DFT results

With DFT (r2SCAN), we obtain for monoclinic Y2Bi2O7 [#8] a volume of 14 Å³/atom.

With DFT (r2SCAN), we obtain for dhcp Pr [P63/mmc] a volume of 37 Å³/atom. Experiment gives it a volume of 34.56 Å³/atom (diffraction).

With r2SCAN+rVV10, we obtain for orthorhombic SiAsSe [#52] a volume of 25 Å³/atom.

Calculations on C15 SrIr2 with DFT (r2SCAN) yield a volume of 19 Å³/atom.

Calculations on monoclinic GdWO4Cl [#12] with DFT (r2SCAN) yield a volume of 18 Å³/atom.

Calculations on monoclinic YAl3O6 [#15] with DFT (r2SCAN) yield a volume of 11 Å³/atom.

With r2SCAN+rVV10, we obtain for tetragonal BiOI [#129] a volume of 25 Å³/atom. Experimentally, it has a volume of 24.34 Å³/atom (295 K, diffraction).

Calculations on hexagonal La3CuSiSe7 [#173] with r2SCAN+rVV10 yield a volume of 25 Å³/atom.

Calculations on HfZr3C4 [Pm-3m] with DFT (r2SCAN) yield a volume of 13 Å³/atom.

Calculations on monoclinic YPO4 [#14] with DFT (r2SCAN) yield a volume of 11 Å³/atom. In the lab, YPO4 (I41/amd) shows a volume of 11.94 Å³/atom (diffraction).

With DFT (r2SCAN), we obtain for cubic Ti3NiAl2C [#227] a volume of 13 Å³/atom.

With DFT (r2SCAN), we obtain for monoclinic BaPd(SO4)2 [#12] a volume of 16 Å³/atom.

Calculations on orthorhombic AgCrZrS4 [#74] with DFT (r2SCAN) yield a volume of 21 Å³/atom.

With DFT (r2SCAN), we obtain for triclinic CuIrF6 [#2] a volume of 12 Å³/atom.

With DFT (r2SCAN), we obtain for WNi4 [I4/m] a volume of 11 Å³/atom. Experiment gives it a volume of 11.67 Å³/atom (diffraction).

Calculations on orthorhombic RuIrO4 [#65] with DFT (r2SCAN) yield a volume of 11 Å³/atom.

Calculations on tetragonal BaLaCuO2(BO3) [#100] with DFT (r2SCAN) yield a volume of 13 Å³/atom. In the lab, it shows a volume of 12.96 Å³/atom (diffraction).

With DFT (r2SCAN), we obtain for tetragonal SrGaAlS4 [#125] a volume of 24 Å³/atom.

With DFT (r2SCAN), we obtain for tetragonal Ca2TiO4 [#139] a volume of 12 Å³/atom.

With DFT (r2SCAN), we obtain for tetragonal Ca2Al(SO4)2ClF2·4H2O [#87] a volume of 11 Å³/atom. As measured, it has a volume of 11.24 Å³/atom (diffraction).

Calculations on rhombohedral Ca3Pd2 [#148] with DFT (r2SCAN) yield a volume of 26 Å³/atom.

Calculations on BaHI [P4/nmm] with r2SCAN+rVV10 yield a volume of 28 Å³/atom. Experiment gives BaHI (P4/nmm) a volume of 30.56 Å³/atom (diffraction).

With DFT (r2SCAN), we obtain for orthorhombic NiPdTe [#62] a volume of 17 Å³/atom.

Calculations on rhombohedral Sr2MgPtO6 [#148] with DFT (r2SCAN) yield a volume of 12 Å³/atom.